Calculated properties

According to AM05, intermetallic NbRhAl5 (space group P4/mmm) has an energy of formation of -0.45 eV per atom.
At the GGA-PBEsol level, Ti4InC2O (space group P-6m2) shows an elastic constant C33 of 340.1 GPa, an elastic constant C44 of 108.0 GPa, a Poisson's ratio (Hill average) of 0.213, a longitudinal speed of sound in a polycrystal of 7.640 km/s, a transverse speed of sound in a polycrystal of 4.615 km/s and an elastic Debye temperature of 660.8 K.
According to r2SCAN+rVV10, intermetallic Fe3Pt2 (space group I4/mmm) (with the lattice vectors of Fe3Co2) has a density of states within about 0.2 eV of the Fermi level of 0.708 states/eV per atom, a spin polarisation near the Fermi level of -17.22 % and a largest spin moment on one atom of 2.748 μB.
At the GGA-PBEsol level, intermetallic V3Pt5 (space group P4/mmm) shows an energy of formation of -0.56 eV per atom.
At the GGA-PBEsol level, CaNi3SiGe3O12 (space group R-3) (remark: doubtful: the cell isn't fully relaxed) shows a net moment of 0.00 μB per atom.
According to PET-OMat-S+D3(BJ) (machine-learned potential), SiSe2 (silicon(IV) selenide) (space group Ibam) (remark: doubtful: it relaxed to a cell whose proportions differ from the given one's by over 8%) has a volume of 27.1 Å³ per atom. In the lab, it shows a volume of 28.25 Å³/atom (diffraction).
According to LDA, the barium niobium molybdenum oxide Ba2NbMoO6 (space group Fm-3m) (under 20 GPa) (remark: not the ground state; doubtful: the k-mesh, or the interpolation on it, may be too coarse) has a density of states within about 0.2 eV of the Fermi level of 0.309 states/eV per atom.
According to r²SCAN, intermetallic MgSc3Pt2 (space group P4/mmm) (with the lattice vectors of MgSc3Ni2) has a mean distance to the nearest neighbour of 2.827 Å and a mean distance from the Pt site to its 8 nearest neighbours of 2.789 Å.
According to WC, the iron gallium silicide Fe6GaSi (space group P-6m2) (remark: doubtful: it includes the strain energy of another functional's geometry) has an energy of formation of -0.20 eV per atom.
According to MACE-MPA-0 (machine-learned potential), the silver chromium tin sulfide Ag2Cr2SnS6 (space group C2/m) (C2/m-type order, 33% pairs of dissimilar atoms) (remark: doubtful: the cells may differ in a second way, such as a distortion that only some of them made, so their differences needn't come from the stated change) has an energy of formation of -0.45 eV per atom.
According to r²SCAN, the strontium tin lead oxide Sr8SnPbO12 (space group R-3) (uniaxial [11-20] strain of -2%) has a lattice constant c of 12.16 Å, a density of 5.857 g/cm³, a mean distance to the nearest neighbour of 2.287 Å, a shortest distance from Sr to its first shell of neighbours of 2.474 Å, a longest distance from Sr to its first shell of neighbours of 2.979 Å and a mean transverse strain of 0.574 %.
At the PET-MAD-S 1.6 (machine-learned potential) level, K2TiN2 (space group P-3m1) shows an energy of formation of -0.52 eV per atom.